{"formula": "Li4In2GaAs", "sg": "R-3m, rhombohedral", "case": "under uniaxial strain of +0.8% in the [11-20] direction", "xc": "SevenNet-0 (machine-learned potential)", "cell volume per atom [Å³/atom]": 18}
{"formula": "In2AlP3", "sg": "P3m1", "xc": "PET-OMat-S (machine-learned potential)", "single-crystal elastic constant C44 [GPa]": 31.44, "Poisson's ratio ν_H in the Hill approximation": 0.272, "empirically estimated Vickers hardness [GPa]": 5.329, "longitudinal acoustic velocity (polycrystalline average) [km s⁻¹]": 5.334, "transverse elastic wave velocity in the polycrystal [km s⁻¹]": 2.987, "Debye temperature from elastic constants [K]": 341.0}
{"formula": "Hf2ZrSe6", "sg": "P-3m1, trigonal", "xc": "LDA", "remark": "doubtful: the gap is so narrow that the bands may be crossed or inverted", "computed direct gap E_g,dir [eV]": 0.959}
{"formula": "ZnSnS2", "sg": "Pm", "xc": "PBEsol", "mean radius of the first coordination shell around the sulfur site [Å]": 2.489}
{"formula": "HfZrGeO6", "sg": "P3m1, trigonal", "xc": "vdW-DF-cx", "remark": "doubtful", "m_e* [m₀]": 0.95}
{"formula": "Ru2PtAgAl4", "sg": "R-3m, rhombohedral", "xc": "PBE", "formation energy [eV atom⁻¹]": -0.6}
{"formula": "Ba2ZrTiO6", "sg": "P4/mmm, tetragonal", "case": "space group Pmm2 prior to optimization", "xc": "r²SCAN", "relative energy vs. the P4/mmm polymorph [meV atom⁻¹]": 0.00}
{"formula": "yavapaiite-type BaMoP2O8", "case": "+1% (001) biaxial strain", "xc": "PBEsol", "cell volume per atom [Å³/atom]": 14, "measured": "unstrained BaMoP2O8 (C2/m): volume = 14.06 Å³/atom (diffraction)"}
{"formula": "low cristobalite (silicon(IV) oxide)", "xc": "PBEsol", "computed direct gap E_g,dir [eV]": 5.516, "measured": "SiO2 (P42/mnm): optical gap = 8.75 eV (single crystal, 290 K, optical absorption threshold)"}
{"formula": "Pb2SSe", "case": "sheet", "xc": "PBEsol", "EA [eV]": 3.0}
{"formula": "Li2AlBZrO6", "sg": "R3m", "xc": "PBEsol", "computed bandgap [eV]": 3.1}
{"formula": "MgZnO2", "sg": "R-3m", "xc": "PBE", "remark": "doubtful: it includes the strain energy of another functional's geometry", "relative energy vs. the Pmm2 polymorph [meV atom⁻¹]": 1.99}
{"formula": "trigonal elemental selenium", "xc": "PBE", "remark": "doubtful: it relaxed to a cell whose proportions differ from the given one's by over 8%", "cell volume per atom [Å³/atom]": 26, "measured": "volume = 26.10 Å³/atom (diffraction)"}
{"formula": "cubic perovskite CsCdF3", "sg": "Pm-3m", "xc": "PBE+D4", "cell volume per atom [Å³/atom]": 19}
{"formula": "CuInW2O8", "sg": "P2, monoclinic", "case": "uniaxial [001] strain of +2%, laterally clamped", "xc": "PBEsol", "mean NN distance [Å]": 1.906, "minimum first-shell distance around Cu [Å]": 2.079, "distance from Cu to its farthest first-shell neighbor [Å]": 2.360}
{"formula": "gallium monophosphide (GaP)", "xc": "HSE06@PBE", "computed direct gap E_g,dir [eV]": 2.803, "measured": "smallest direct gap = 2.78 eV (298 K, at zone centre)"}